First-principles data

Experimentally, YNiGe3 (Cmmm) has a = 4.06, b = 21.529, c = 4.063 Å (SmNiGe3-type orthorhombic, powder XRD, on the paper's own axes).
Q: What does BLYP give for YNiGe3 in Cmmm?
A: The lattice constant a is 4.222 Å, the lattice constant b is 21.951 Å and the lattice constant c is 4.201 Å.

Measurements on Ru3Sn7 (Im-3m) find a volume of 20.46 Å³/atom (293 K, diffraction).
Q: What does DFT-PBEsol give for cubic Ru3Sn7 in No. 229?
A: The volume is 20.4 Å³/atom.

In experiments on K2CuGa3Se6 (C2/c), the volume is 26.18 Å³/atom (293 K, diffraction).
Task: estimate the DFT (LDA) result for K2CuGa3Se6 in C2/c.
Answer: volume 24.6 Å³/atom

In the lab, PtSi (Pnma) shows a = 5.577 Å (diffraction, on the paper's own axes).
Task: estimate the rVV10 result for orthorhombic PtSi.
Answer: lattice constant a 5.734 Å, lattice constant b 3.659 Å and lattice constant c 6.065 Å

When BeBr2 (Ibam) is measured, the volume is 26.77 Å³/atom (diffraction).
Q: What does optB86b-vdW give for BeBr2 in Ibam?
A: The volume is 26.2 Å³/atom.

Measurements on AlH3 (Pnnm) find a volume of 9.52 Å³/atom (293 K, diffraction).
Q: What does DFT-PBE give for AlH3 in R-3c?
A: The volume is 8.6 Å³/atom.

In experiments on OsP2 (Pnnm), the volume is 14.45 Å³/atom (120 K, diffraction).
Q: What does RPBE give for marcasite-type OsP2?
A: The volume is 15.1 Å³/atom.

Experiment gives TeO2 (P41212) a band gap of 3.58 eV (powder, 295 K, diffuse reflectance).
Q: What does vdW-DF-cx give for α-TeO2 in No. 92?
A: The theoretical band gap is 2.86 eV.